{"compound": "C1 Ga1 Sn1 V1", "space_group": "P3m1", "method": "PET-OMat-S (machine-learned potential)", "formation energy [eV/atom]": 0.44}
{"compound": "rhombohedral barium titanate", "method": "DFT-LDA", "energy relative to the Pm-3m structure [meV/atom]": -1.93}
{"compound": "BN", "space_group": "Fmm2", "method": "GFN1-xTB (tight binding)", "volume [Å³/atom]": 9.3, "experiment": "BN (F-43m): volume = 5.91 Å³/atom (diffraction)"}
{"compound": "zinc telluride", "system": "(110) biaxial strain, ε∥ = -3%, ε⊥ = 0", "method": "GGA-PBE", "remark": "doubtful", "static dielectric constant": 11.1, "experiment": "unstrained ZnTe (sphalerite, F-43m): static permittivity = 9.67"}
{"compound": "gallium aluminum oxide (Ga3AlO6)", "space_group": "R3", "system": "-1.5% equibiaxial strain in (0001)", "method": "MACE-MPA-0 (machine-learned potential)", "volume [Å³/atom]": 9.4}
{"compound": "rubidium chloride", "space_group": "Fm-3m", "system": "lattice fixed to that of KCl", "method": "GGA-PBEsol", "remark": "without LO-TO splitting", "highest zone-center phonon frequency [cm-1]": 156, "experiment": "RbCl (Fm-3m): highest zone-centre phonon = 118 cm⁻¹ (film, far-infrared transmission)"}
{"compound": "PdPbBi", "space_group": "I4mm", "system": "+1.5% biaxial strain in the (001) plane", "method": "PBE+D3(BJ)", "lattice constant a [Å]": 3.413, "lattice constant c [Å]": 12.54, "density [g/cm³]": 11.88, "mean distance to the nearest neighbour [Å]": 2.958, "shortest distance from Bi to its first shell of neighbours [Å]": 2.926, "longest distance from Bi to its first shell of neighbours [Å]": 2.926}
{"compound": "tantalum pentoxide", "space_group": "Pmm2", "system": "strained +4.5% in shear between [100] and [001]", "method": "GGA-PBEsol", "computed smallest direct gap [eV]": 2.622, "experiment": "unstrained Ta2O5 (Amm2): band gap = 4.0 eV (powder, diffuse reflectance)"}